| Crystal | Symmetry | System | experiment | Functional | Remark | Result |
|---|---|---|---|---|---|---|
| VNiGa2(110) surface | P4/mmm | t_film = 3.8 Å | - | DFT-PBEsol | - | specific surface energy 1.63 J/m2 |
| SnPtS2Se2 | Cm | - | - | TASK | - | me* 0.48 m_e |
| Na5MoNO4 | Cmcm | S-on-N substitution (SN), substituted fraction x = 1/4 | - | r2SCAN+D3(BJ)-ATM | doubtful: differences from other cells or methods may come from unequal k-meshes, smearings or other settings | max. atomic spin moment ms 0.503 Bohr magnetons |
| BaZn3Ga | I4mm | - | - | DFT-r2SCAN | - | atomic volume 21.9 Å³ per atom |
| MoPt2(001) surface | Immm | t_film = 12.4 Å | - | DFT-PBEsol | - | mean density of states in a window of roughly ±0.2 eV centred on EF 0.839 states/eV per atom |
| KNa2Au3P2 | R-3m | - | - | DFT-r2SCAN | - | bulk elastic modulus 34 GPa |
| Ca3EuGe2As4 | Cm | - | - | DFT-r2SCAN | - | net spin moment 0.70 Bohr magnetons per atom |
| Ti2In5 | P4/mbm | V substituting for Ti, 1 in 8 | - | DFT-PBEsol | - | ΔE_sub 0.90 eV |
| Mg2LaAu4Zn | R-3m | - | - | r2SCAN+D3(BJ)-ATM | - | mean density of states in a window of roughly ±0.2 eV centred on EF 0.458 states/eV per atom |
| CoPtNi2Al2(110) surface | P4mm | t_film = 8.0 Å | - | PET-OMat-S (machine-learned potential) | - | specific surface energy 1.75 J/m2 |
| Ni8N | Fm-3m | - | - | DFT-HSE06 | - | net spin moment 0.58 Bohr magnetons per atom |
| CaMg5Sc4 | P4/mmm | - | - | DFT-PBEsol | - | mean density of states in a window of roughly ±0.4 eV centred on EF 1.065 states/eV per atom |
| LaAg4 | Cmcm | - | - | DFT-r2SCAN | - | calculated E_gap 0.00 eV |
| Mn3V3Si2 | Pn-3m | - | - | MACE-MPA-0 (machine-learned potential) | - | G_Hill 36.54 GPa; Young's modulus (Voigt–Reuss–Hill average) 102.5 GPa; ω_max(Γ) of the simulation cell 330.8 1/cm; Poisson's ratio (Voigt–Reuss–Hill average) 0.402; isotropic aggregate VP 5.811 km/s; S-wave velocity of the polycrystalline material 2.349 km/s |
| Pd5SnSe2 | - | neutral Se-on-Sn antisite defect (SeSn) in a sheet, 32-atom cell, μi = μi(pure element) | - | DFT-r2SCAN | - | E_form 2.40 eV |
| AlBN2(11-20) surface | R3m | t_film = 4.3 Å | - | PET-OMAD-S (machine-learned potential) | - | specific surface energy 1.68 J/m2 |
| TiTaRuCo5 | Pmm2 | neutral Ti vacancy (VTi), 32 atoms per supercell | - | DFT-r2SCAN | - | mean radial shift ⟨Δr⟩ of the defect's first neighbours (negative if inward) -0.088 Å; maximum change in position of a host atom 0.107 Å |
| Ge4SiC | I-4m2 | neutral C vacancy (VC), 30-atom cell, μi = μi(pure element) | - | DFT-r2SCAN | - | E_form -0.60 eV |
| Mg3V2O8 | Cmce | Sn substituting for V, 1 in 4 | - | DFT-r2SCAN | - | unit-cell parameter a 6.105 Å; lattice constant b 11.51 Å; length of lattice vector c 8.431 Å; average nearest-neighbor distance at the 4-coordinate dopant site 1.950 Å; change in cell volume per atom 3.583 % |
| Hf6Fe5Ni | Immm | - | - | DFT-r2SCAN | - | bulk elastic modulus 178 GPa |
| α-PbO2-type SnO2 | - | Ru-on-Sn substitution (RuSn), substituted fraction x = 1/8 | SnO2 (Pbcn): band gap 3.74 eV (film, optical transmission) | DFT-HSE06 | - | calculated largest energy gap near the Fermi level 2.018 eV; calculated E_gap (HOMO-LUMO) 2.018 eV; net magnetic moment of the simulation cell (spin only) 2 Bohr magnetons |
| Ta6Ru7 | R-3m | (10-11) surface, 13.1 Å film | - | DFT-r2SCAN | - | avg. NN distance rNN 2.583 Å; slab thickness between the outermost nuclei 12.63 Å; smallest interatomic separation 2.456 Å |
| MgTiFe4 | F-43m | Zr-on-Ti substitution (ZrTi), substituted fraction x = 1/4 | - | r2SCAN+rVV10 | doubtful | mean density of states in a window of roughly ±0.4 eV centred on EF 0.777 states/eV per atom; electron spin polarization in an energy window around EF -49.21 %; net magnetic moment of the simulation cell (spin only) 30.54 Bohr magnetons; max. atomic spin moment ms 2.506 Bohr magnetons |
| Nb10Ga6C | P-31m | vanadium-on-Nb substitution (site 1 of 3), substituted fraction x = 1/30 | - | DFT-r2SCAN | - | unit-cell parameter a 7.733 Å; length of lattice vector c 5.247 Å; average nearest-neighbor distance at the 8-coordinate dopant site 2.633 Å; change in cell volume per atom -0.703 % |